1. YBa2Cu3O7 (Pmmm): PBEsol a-axis lattice constant 3.787 Å, lattice parameter b 3.867 Å, unit-cell parameter c 11.50 Å, mass density 6.568 g/cc, mean nearest-neighbour distance 2.069 Å, distance from yttrium to the closest atom in its first coordination shell 2.365 Å [observed: a = 3.816, b = 3.882, c = 11.655 Å (diffraction, on the paper's own axes), density 6.3 g/cm³]
2. HfTiGe2O8 (Cm): PBE a-axis lattice constant 10.63 Å, lattice parameter b 3.807 Å, unit-cell parameter c 7.606 Å, mass density 5.770 g/cc, mean nearest-neighbour distance 1.919 Å, β angle of the conventional unit cell 110.9 deg
3. Al2 Ga1 (No. 15), at 8 gigapascals: PBEsol a-axis lattice constant 4.878 Å, lattice parameter b 8.336 Å, unit-cell parameter c 4.813 Å, mass density 4.478 g/cc, mean nearest-neighbour distance 2.761 Å, distance from aluminum to the closest atom in its first coordination shell 2.761 Å
4. PbO (Pmn21): rev-vdW-DF2 a-axis lattice constant 3.528 Å, lattice parameter b 6.056 Å, unit-cell parameter c 3.571 Å, mass density 9.716 g/cc, mean nearest-neighbour distance 2.250 Å, distance from lead to the closest atom in its first coordination shell 2.250 Å [observed: PbO (phase not stated): density 9.3 g/cm³]
5. Fe1 Ni6 Pt1 (No. 25): PBEsol a-axis lattice constant 4.078 Å, lattice parameter b 5.038 Å, unit-cell parameter c 4.348 Å, mass density 11.21 g/cc, mean nearest-neighbour distance 2.472 Å
6. As1 Ga1 In3 N3 (No. 156), (11-20)-plane biaxial strain: +2%: PBEsol a-axis lattice constant 3.605 Å, unit-cell parameter c 12.55 Å, mass density 6.374 g/cc, mean nearest-neighbour distance 2.194 Å, distance from nitrogen to the closest atom in its first coordination shell 2.089 Å, first-shell N bond distance (max.) 2.232 Å
7. Cr6 Ge6 Y1 (No. 191), uniaxial strain ε = +1% along [0001]: PBEsol a-axis lattice constant 5.028 Å, unit-cell parameter c 8.306 Å, mass density 7.639 g/cc, mean nearest-neighbour distance 2.555 Å, distance from germanium to the closest atom in its first coordination shell 2.532 Å, first-shell Ge bond distance (max.) 3.174 Å [observed: unstrained Cr6 Ge6 Y1 (HfFe6Ge6-type, P6/mmm): a = 5.169, c = 8.279 Å (powder X-ray diffraction)]
8. In1 Pd1 Sn4 Y2 (No. 123): PBEsol a-axis lattice constant 4.601 Å, unit-cell parameter c 8.651 Å, mass density 7.923 g/cc, mean nearest-neighbour distance 3.112 Å, distance from yttrium to the closest atom in its first coordination shell 3.066 Å, first-shell Y bond distance (max.) 3.254 Å
9. Mn16 Sr1 V12 (No. 121): PBE a-axis lattice constant 9.107 Å, unit-cell parameter c 9.090 Å
10. B2 Er1 Eu1 Pd8 (No. 191): PBE+U a-axis lattice constant 5.472 Å, unit-cell parameter c 7.594 Å
11. Sc3NiB4 (Immm): PBE a-axis lattice constant 3.587 Å, lattice parameter b 4.720 Å, unit-cell parameter c 12.30 Å
12. F9 K2 Mn3 Rb1 (No. 194): PBE+U a-axis lattice constant 6.110 Å, unit-cell parameter c 15.11 Å
13. Ge2 O5 Sn1 Zn1 (No. 156): rVV10 a-axis lattice constant 3.243 Å, mass density 5.010 g/cc, mean nearest-neighbour distance 2.053 Å
14. ordered Mg0.2Hg0.2Zn0.6S (No. 160): PBE a-axis lattice constant 3.952 Å, unit-cell parameter c 48.83 Å, mass density 4.385 g/cc, mean nearest-neighbour distance 2.389 Å
15. Co8 Fe3 Pd1 (No. 10), (010)-plane biaxial strain: +1%: PBEsol a-axis lattice constant 5.052 Å, lattice parameter b 3.469 Å, unit-cell parameter c 7.982 Å, mass density 9.327 g/cc, mean nearest-neighbour distance 2.456 Å, distance from palladium to the closest atom in its first coordination shell 2.526 Å
16. Ga7AlP3As5 (Cm), +0.8% biaxial strain in the (001) plane: PBEsol a-axis lattice constant 13.19 Å, lattice parameter b 3.978 Å, unit-cell parameter c 13.60 Å, mass density 4.651 g/cc, mean nearest-neighbour distance 2.400 Å, distance from arsenic to the closest atom in its first coordination shell 2.427 Å
17. Pt1 Re1 Se4 (No. 10): rev-vdW-DF2 a-axis lattice constant 5.373 Å, lattice parameter b 3.473 Å, unit-cell parameter c 6.665 Å, mass density 9.319 g/cc, mean nearest-neighbour distance 2.519 Å, β angle of the conventional unit cell 92.75 deg
18. NiZnGeO4 (Pnma): PBE+U a-axis lattice constant 10.42 Å, lattice parameter b 6.082 Å, unit-cell parameter c 4.989 Å
19. rocksalt BaSe (No. 225), at 0.5 gigapascals: r2SCAN a-axis lattice constant 6.631 Å, mass density 4.927 g/cc, mean nearest-neighbour distance 3.316 Å, shortest interatomic distance involving Ba 3.316 Å [observed: BaSe (B1, Fm-3m) at ambient pressure: density 5.02 g/cm³; BaSe (cubic, Fm-3m) at ambient pressure: a = 6.6 Å (298 K)]
20. Ho1 Ni2 O5 Sr1 (No. 123): PBE+U a-axis lattice constant 3.832 Å, unit-cell parameter c 7.536 Å
21. ordered In0.5GaAl0.5O3 (No. 146): PBEsol a-axis lattice constant 5.078 Å, unit-cell parameter c 13.64 Å, mass density 6.169 g/cc, mean nearest-neighbour distance 1.937 Å, distance from oxygen to the closest atom in its first coordination shell 1.915 Å, first-shell O bond distance (max.) 2.263 Å
22. alpha-WSi2, uniaxial strain ε = -2.4% along [001]: PBE a-axis lattice constant 3.241 Å, unit-cell parameter c 7.675 Å, mass density 9.885 g/cc, mean nearest-neighbour distance 2.551 Å, distance from tungsten to the closest atom in its first coordination shell 2.565 Å, first-shell W bond distance (max.) 2.621 Å [observed: unstrained WSi2 (I4/mmm): density 9.9 g/cm³ (300 K); unstrained WSi2 (tetragonal, I4/mmm): a = 3.21, c = 7.829 Å]
23. Lu2ScAlO6 (I4/m), at 3 GPa: r2SCAN a-axis lattice constant 5.336 Å, unit-cell parameter c 7.584 Å, mass density 7.965 g/cc, mean nearest-neighbour distance 1.958 Å, distance from oxygen to the closest atom in its first coordination shell 1.809 Å, first-shell O bond distance (max.) 2.303 Å
24. Co1 F7 Ga1 Li2 (No. 74): PBE+U a-axis lattice constant 7.333 Å, lattice parameter b 10.34 Å, unit-cell parameter c 6.999 Å